Simulation summary

r2SCAN+rVV10 gives K6AlBi3 (#11) a V/N of 38 Å^3/atom.
r2SCAN predicts that Zn2(PO4)F (C2/c) has a V/N of 11 Å^3/atom.
r2SCAN predicts that MnGa4Al (#140) has a V/N of 17 Å^3/atom.
r2SCAN+rVV10 predicts that GaTe (#12) has a V/N of 33 Å^3/atom.
r2SCAN gives K2CaHgF6 (#14) a V/N of 17 Å^3/atom.
r2SCAN gives LaCoIn4 (#51) a V/N of 23 Å^3/atom.
r2SCAN+U predicts that K3PuSi2O7 (#63) has a V/N of 16 Å^3/atom.
r2SCAN gives ZrTi2Ni2 (#127) a V/N of 15 Å^3/atom.
r2SCAN predicts that Y3Ni6Zn5 (#71) has a V/N of 16 Å^3/atom.
r2SCAN predicts that NbVW6 (#123) has a V/N of 16 Å^3/atom.
r2SCAN+rVV10 predicts that CaSb4O4(SO4)2(OH)2·2H2O (#15) has a V/N of 12 Å^3/atom. As measured, it has a volume of 12.06 Å³/atom (diffraction).
r2SCAN+rVV10 predicts that RbAg2AsS4 (#121) has a V/N of 24 Å^3/atom.
r2SCAN gives La4Pd12Al (#229) a V/N of 19 Å^3/atom.
r2SCAN+rVV10 gives UGeTe4 (Cmc21) a V/N of 32 Å^3/atom.
r2SCAN gives Mg3MnNi2 (#227) a V/N of 16 Å^3/atom.
r2SCAN+rVV10 gives anti-Th3P4-type Gd4Sb3 a V/N of 28 Å^3/atom.
r2SCAN predicts that LaPdGe (#187) has a V/N of 23 Å^3/atom.
r2SCAN predicts that La6Ag2Zn (#164) has a V/N of 30 Å^3/atom.
r2SCAN gives YPdF5 (#2) a V/N of 16 Å^3/atom.
r2SCAN predicts that Cu2GeTeSe2 (Imm2) has a V/N of 23 Å^3/atom.
r2SCAN predicts that Ca3Pt2As3 (#63) has a V/N of 22 Å^3/atom.
r2SCAN predicts that La2PtGa3 (Pmm2) has a V/N of 24 Å^3/atom.
r2SCAN+U+rVV10 predicts that FrFe2Cl8 (#12) has a V/N of 31 Å^3/atom.
r2SCAN gives K3PaTa2O9 (P-3m1) a V/N of 14 Å^3/atom.
r2SCAN+rVV10 gives Y6RhBr10 (#2) a V/N of 31 Å^3/atom.
r2SCAN+rVV10 gives C10H11N3O4 (#2) a V/N of 9 Å^3/atom.
r2SCAN gives YPdAs2 (P4/nmm) a V/N of 20 Å^3/atom.
r2SCAN gives Mn7Pd9 (#139) a V/N of 15 Å^3/atom.
r2SCAN+U gives Ag2Fe(BO3)2 (#2) a V/N of 11 Å^3/atom.
r2SCAN+U gives CuMn2CrO6 (#1) a V/N of 10 Å^3/atom.
r2SCAN predicts that BaCu5In2 (#71) has a V/N of 19 Å^3/atom.
r2SCAN predicts that Ba3Ca2Au3 (#63) has a V/N of 35 Å^3/atom.